DFT results

According to r2SCAN, hafnium gallium silicide (Hf6Ga2Si) (space group P4/mmm) has a mean atomic volume of 21.2 Å3/atom.
According to MACE-MPA-0 (machine-learned potential), Ag2Sb2MnTe6 (space group C2/m) has a mean atomic volume of 29.5 Å3/atom.
At the MACE-MPA-0 (machine-learned potential) level, the Y-Fe-Ru-Co compound Y4FeRuCo2 (space group Pm) shows a mean atomic volume of 21.3 Å3/atom.
At the r2SCAN+rVV10 level, C52H46S4 (space group P-1) shows a mean atomic volume of 10.3 Å3/atom.
At the PBEsol level, PtCu (space group Cmmm) shows a mean atomic volume of 13.3 Å3/atom.
At the rVV10 level, CH7N7O4 (space group Pc) (at 1.5 GPa) shows a mean atomic volume of 8.5 Å3/atom. Experiment gives CH7N7O4 (Pc) at ambient pressure a volume of 9.59 Å³/atom (293 K, diffraction).
At the r2SCAN level, AuAlTi2O6 (space group P4/mmm) (at 6 GPa) shows a mean atomic volume of 10.7 Å3/atom.
At the r2SCAN level, the La-Y-Ir-Zn compound LaYIr2Zn (space group Pmmn) (pressurized to 4.5 GPa) shows a mean atomic volume of 20.3 Å3/atom.
According to r2SCAN, the Sc-Pd-Cu compound Sc2PdCu (space group P4/mmm) has a mean atomic volume of 17.5 Å3/atom.
According to HSE06, the Ba-Rh-Ir-Sn compound BaRhIrSn2 (space group I-4m2) has a mean atomic volume of 23.9 Å3/atom.
At the PBEsol level, the Au-Cu-In-Sn compound AuCuIn2Sn4 (space group P3m1) shows a mean atomic volume of 24.1 Å3/atom.
At the HSE06 level, the La-Rh-Cd-Ga compound La3Rh2CdGa2 (space group Amm2) shows a mean atomic volume of 24.2 Å3/atom.
At the r2SCAN level, CoRh3Cu4Al8 (space group Imm2) (-0.75% biaxial strain in the (001) plane) shows a mean atomic volume of 12.8 Å3/atom.
At the sX-LDA level, lithium calcium aluminum selenide (LiCa2AlSe4) (space group I-4) shows a mean atomic volume of 27.2 Å3/atom.
At the PET-OMat-S (machine-learned potential) level, zirconium manganese oxide (ZrMnO4) (space group P21/c) (pressurized to 3 GPa) shows a mean atomic volume of 11.2 Å3/atom.
At the PBEsol level, cobalt silicide (Co2Si3) (space group P-3m1) shows a mean atomic volume of 11.6 Å3/atom.